{"compound": "orthorhombic GeSe", "system": "2D sheet, 2-layer", "experimental value": "GeSe (Pnma): band gap 1.26 eV (nanostructure, 4 layers, diffuse reflectance)", "method": "rev-vdW-DF2", "calculated band gap [eV]": 1.00}
{"compound": "ordered Ga0.2Al0.8As0.6Sb0.4(11-20) surface", "space_group": "R3m", "system": "thickness t = 6.2 Å", "method": "r2SCAN", "calculated band gap [eV]": 0.45}
{"compound": "beta-NaFeO2-type ZnGeN2", "experimental value": "band gap 3.4 eV (beta-NaFeO2-type orthorhombic, powder, UV-vis diffuse reflectance)", "method": "optB88-vdW", "calculated band gap [eV]": 1.76}
{"compound": "BiSbSeTe2", "space_group": "C2/m", "system": "sheet, 2 layers", "method": "PBE+D3", "calculated band gap [eV]": 0.44}
{"compound": "alpha-LiAlO2(11-20) surface", "system": "thickness t = 4.2 Å", "method": "PBE0@PBE", "calculated band gap [eV]": 4.90}
{"compound": "paralaurionite (HPbOCl)", "system": "2D sheet, layer number N = 1", "method": "rev-vdW-DF2", "calculated band gap [eV]": 3.40}
{"compound": "Mg3H2Cl4", "space_group": "I4/mmm", "method": "HSE06@PBE", "calculated band gap [eV]": 4.97}
{"compound": "1T-SnSe2", "space_group": "P-3m1", "system": "2D sheet, 2-layer", "experimental value": "bulk SnSe2 (P-3m1): band gap 1.03 eV", "method": "HSE06@PBE", "calculated band gap [eV]": 1.25}
{"compound": "SnSb2Te4", "space_group": "R-3m", "system": "sheet, 1 layer", "method": "rev-vdW-DF2", "calculated band gap [eV]": 0.64}
{"compound": "InGa3P3Sb", "space_group": "P1", "method": "LDA", "calculated band gap [eV]": 0.28}
{"compound": "MnCoO2", "space_group": "P-3m1", "method": "PBEsol", "calculated band gap [eV]": 0.00}
{"compound": "InAlO3", "space_group": "R3m", "system": "(11-20) surface, 8.1 Å film", "method": "PBEsol", "calculated band gap [eV]": 1.61}
{"compound": "Al5GaN6(10-10) surface", "space_group": "P31m", "system": "thickness t = 14.1 Å", "method": "HSE06@PBE", "calculated band gap [eV]": 4.24}
{"compound": "ordered Mg0.25Zn0.75O", "space_group": "Amm2", "experimental value": "Mg0.25Zn0.75O (alloy, P63mc): band gap 3.83 eV (film, optical absorption)", "method": "PBE+D3(BJ)", "calculated band gap [eV]": 1.27}
{"compound": "LiBaBi", "space_group": "P-6m2", "system": "(11-20) surface, 9.7 Å film", "method": "PBE", "calculated band gap [eV]": 0.19}
{"compound": "rhombohedral BaTiO3", "experimental value": "BaTiO3 (P4mm): band gap 3.1 eV (undoped, approximate)", "method": "HSE06", "calculated band gap [eV]": 4.01}